With HSE06@PBE, we obtain for a freestanding sheet of LaTe₂I₂ (on the lattice of HfTe2I2) an ionization potential (IP) of 5.71 eV. Calculations on anatase titanium(IV) oxide (+1.5% biaxial strain in the (001) plane) with GW (G₀W₀@PBEsol) yield a calculated minimum direct energy gap of 3.952 eV. Experimentally, unstrained TiO2 (anatase, I41/amd) has a smallest direct gap of 3.98 eV (experiment quoted from earlier work). Calculations on B20 manganese silicide (space group P2₁3) with PET-OMat-S (machine-learned potential) yield an average volume per atom of 11.6 Å³/atom. As measured, it has a volume of 11.82 Å³/atom (diffraction). Calculations on Mg₆CdZnS₈ (space group Cmmm) with HSE06@PBE yield a calculated minimum direct energy gap of 1.996 eV. With GGA-PBEsol, we obtain for PdNi6Cu2Sn3 (space group P-3m1) (-4.5% biaxial strain in the (0001) plane) a mean density of states in a window of roughly ±0.4 eV centred on EF of 0.525 states/eV per atom, an E_strain of 61.09 meV atom⁻¹ and an average in-plane stress (tensile positive) of -17.10 GPa. Calculations on CsRbAl₂BrCl₅ (space group Imm2) with GGA-PBEsol yield an average volume per atom of 28.2 Å³/atom. Calculations on Sb (space group Pm-3m) (at 6 GPa) with r²SCAN (remark: doubtful: the k-mesh, or the interpolation on it, may be too coarse) yield a volume change of -8.847 %. With GGA-PBE, we obtain for TiWNi4 (space group C2/m) (+1% biaxial strain in the (010) plane) a mean density of states in a window of roughly ±0.2 eV centred on EF of 0.671 states/eV per atom, an E_strain of 2.180 meV atom⁻¹ and an average in-plane stress (tensile positive) of 2.888 GPa. Calculations on Ru7Ni (space group Im-3m) with GGA-PBEsol yield a mean density of states in a window of roughly ±0.2 eV centred on EF of 2.104 states/eV per atom. Calculations on Ti2MoN3 (space group P-3m1) with PET-OMAD-S (machine-learned potential) yield a Voigt–Reuss–Hill shear modulus of 122.1 GPa, an E_VRH of 320.5 GPa, a C11 of 448.5 GPa, a C12 of 153.9 GPa, a C13 of 238.6 GPa and a C33 of 405.5 GPa. With GGA-PBEsol, we obtain for ZnO (zinc monoxide) (space group P4₂/mnm) (-0.75% uniaxial strain along [100]) an E_strain of 0.168 meV atom⁻¹ and an applied uniaxial stress (σ > 0 for tension) of -0.488 GPa. Calculations on Nb₄AsP₃ (space group Pmm2) with GGA-PBEsol yield an E_form of -1.01 eV per atom. With GGA-PBEsol, we obtain for vacancy-ordered double perovskite Rb₂WCl₆ (space group Fm3̄m) (-2% biaxial strain in the (111) plane) a calculated band-gap energy of 0.00 eV. With GGA-PBEsol, we obtain for GaAlN₂ (space group P3m1) a Voigt–Reuss–Hill shear modulus of 112.1 GPa, an E_VRH of 282.6 GPa, a C11 of 362.0 GPa, a C12 of 133.4 GPa and a C13 of 99.18 GPa. With HSE06@PBE, we obtain for Cd2SnO4 (space group Pbam) a calculated band-gap energy of 1.82 eV. With GW (G₀W₀@PBE), we obtain for Ba₂SnTiO₆ (space group P4mm) a calculated band-gap energy of 4.18 eV.